DFT results

Within r2SCAN, Al4CuPtY2 (Amm2, orthorhombic) is found to have an atomic volume of 18.5 Å³ per atom.
TaVGe4 (C2/m, monoclinic) (at p = 10 GPa) was studied in r2SCAN, where its atomic volume equals 14.5 Å³ per atom.
Within HSE06, InNi2Ba2 (R-3m, rhombohedral) (at p = 1 GPa) is found to have an atomic volume of 32.3 Å³ per atom.
Within PBEsol, HfSc3Co2 (Fmm2) is found to have an atomic volume of 17.7 Å³ per atom.
Within PBEsol, Nb3VC2N2 (P4/mmm, tetragonal) is found to have an atomic volume of 10.3 Å³ per atom.
AlB2 (P6/mmm, hexagonal) was studied in r2SCAN, where its atomic volume equals 8.5 Å³ per atom.
Within r²SCAN+SOC, Al2In3PSb4 (R3m, rhombohedral) (biaxial ε∥ = +3%, (0001) plane) is found to have an atomic volume of 32.2 Å³ per atom.
MgCaGe3 (Pmn21, orthorhombic) was studied in r²SCAN+D3(BJ), where its atomic volume equals 24.1 Å³ per atom.
Within MACE-MPA-0 (machine-learned potential), AlMn (P4/mmm, tetragonal) is found to have an atomic volume of 13.1 Å³ per atom.
ordered Pd2Si0.5Ge0.5 (Imma, orthorhombic) was studied in MACE-MPA-0 (machine-learned potential), where its atomic volume equals 15.4 Å³ per atom.
Within r²SCAN+SOC, Ru2LaSi2N (I4/mmm, tetragonal) (uniaxial strain ε = +1.5% along [110]) is found to have an atomic volume of 16.1 Å³ per atom.
Within LDA, Mg3BeSTe3 (R3m, rhombohedral) is found to have an atomic volume of 26.7 Å³ per atom.
Within HISS, Au3BiSe4 (C2/m) is found to have an atomic volume of 23.8 Å³ per atom.
Within SevenNet-l3i5 (machine-learned potential), Ti2O3 (Immm) is found to have an atomic volume of 10.8 Å³ per atom. In experiments on Ti2O3 (R-3c), the volume is 10.53 Å³/atom (diffraction).
ordered Zr2.5Ti0.5Sn (I4/mmm, tetragonal) was studied in SevenNet-l3i5 (machine-learned potential), where its atomic volume equals 21.8 Å³ per atom.
ordered Ba0.75Sr0.25Sn2 (Pmn21, orthorhombic) was studied in HSE03, where its atomic volume equals 36.0 Å³ per atom.